- Li4Ge4As3P in R3m: PET-OMat-S (machine-learned potential) C44 16.68 GPa, maximum phonon frequency at Γ (simulation cell) 309.7 cm-1, Poisson's ratio (Voigt–Reuss–Hill average) 0.221, longitudinal sound speed in the polycrystalline material 3.991 km s⁻¹, speed of sound (shear waves, polycrystal) 2.388 km s⁻¹, Debye temperature (elastic) 289.9 K
- WVN2 in P-6: PET-MAD-S 1.6 (machine-learned potential) C44 156.8 GPa, Poisson's ratio (Voigt–Reuss–Hill average) 0.263, longitudinal sound speed in the polycrystalline material 6.897 km s⁻¹, speed of sound (shear waves, polycrystal) 3.913 km s⁻¹, Debye temperature (elastic) 614.1 K
- lithium silver gallium sulfide LiAgGa2S4 in I-4: MACE-MPA-0 (machine-learned potential) C44 30.74 GPa, Poisson's ratio (Voigt–Reuss–Hill average) 0.312, longitudinal sound speed in the polycrystalline material 4.586 km s⁻¹, speed of sound (shear waves, polycrystal) 2.397 km s⁻¹, Debye temperature (elastic) 287.6 K
- NaAsTe2 in R3m: PET-MAD-S 1.6+D3(BJ) (machine-learned potential) C44 12.04 GPa, Poisson's ratio (Voigt–Reuss–Hill average) 0.309, longitudinal sound speed in the polycrystalline material 3.311 km s⁻¹, speed of sound (shear waves, polycrystal) 1.740 km s⁻¹, Debye temperature (elastic) 190.3 K
- Zr3PtAl3Ge2 in P-62m: PET-OMat-S (machine-learned potential) C44 68.86 GPa, Poisson's ratio (Voigt–Reuss–Hill average) 0.378, longitudinal sound speed in the polycrystalline material 4.722 km s⁻¹, speed of sound (shear waves, polycrystal) 2.093 km s⁻¹, Debye temperature (elastic) 269.5 K
- BaCaOS in P6_3mc: SevenNet-l3i5 (machine-learned potential) C44 18.33 GPa, Poisson's ratio (Voigt–Reuss–Hill average) 0.340, longitudinal sound speed in the polycrystalline material 4.398 km s⁻¹, speed of sound (shear waves, polycrystal) 2.166 km s⁻¹, Debye temperature (elastic) 242.8 K
- RbKLiRhH6 in P3m1: PET-OMAD-S (machine-learned potential) C44 4.22 GPa, Poisson's ratio (Voigt–Reuss–Hill average) 0.263, longitudinal sound speed in the polycrystalline material 3.229 km s⁻¹, speed of sound (shear waves, polycrystal) 1.832 km s⁻¹, Debye temperature (elastic) 249.9 K
- GaAl2P2As in I-4m2: PET-MAD-S 1.6 (machine-learned potential) C44 58.72 GPa, Poisson's ratio (Voigt–Reuss–Hill average) 0.247, empirical Vickers hardness estimate 6.828 GPa, longitudinal sound speed in the polycrystalline material 6.291 km s⁻¹, speed of sound (shear waves, polycrystal) 3.646 km s⁻¹, Debye temperature (elastic) 435.3 K
- titanium tantalum aluminum nitride Ti3TaAl2N2 in P3m1: PET-MAD-S 1.6 (machine-learned potential) C44 136.7 GPa, Poisson's ratio (Voigt–Reuss–Hill average) 0.190, longitudinal sound speed in the polycrystalline material 6.908 km s⁻¹, speed of sound (shear waves, polycrystal) 4.273 km s⁻¹, Debye temperature (elastic) 591.9 K
- CuAu-ordered AgInSe2 in P-4m2: DFT (PBEsol) C44 20.22 GPa, Poisson's ratio (Voigt–Reuss–Hill average) 0.379, longitudinal sound speed in the polycrystalline material 3.561 km s⁻¹, speed of sound (shear waves, polycrystal) 1.571 km s⁻¹, Debye temperature (elastic) 175.4 K [experiment: AgInSe2 (I-42d): longitudinal speed of sound 3.3 km/s (by ultrasonic resonance interference, on a polycrystal), transverse speed of sound 1.51 km/s (by ultrasonic resonance interference, on a polycrystal); AgInSe2 (chalcopyrite, I-42d): Debye temperature 138 K (single crystal)]
- calcium yttrium copper silicide CaYCuSi in F-43m: DFT (PBEsol) C44 46.06 GPa, direction-averaged Drude plasma frequency 3.633 eV, orientation-averaged ρλ product 20.58 10⁻¹⁶ Ω m², Poisson's ratio (Voigt–Reuss–Hill average) 0.257, longitudinal sound speed in the polycrystalline material 5.203 km s⁻¹, speed of sound (shear waves, polycrystal) 2.974 km s⁻¹
- LaIr2B2N in I4/mmm: PET-OMAD-S (machine-learned potential) C44 52.90 GPa, Poisson's ratio (Voigt–Reuss–Hill average) 0.345, longitudinal sound speed in the polycrystalline material 4.941 km s⁻¹, speed of sound (shear waves, polycrystal) 2.406 km s⁻¹, Debye temperature (elastic) 345.4 K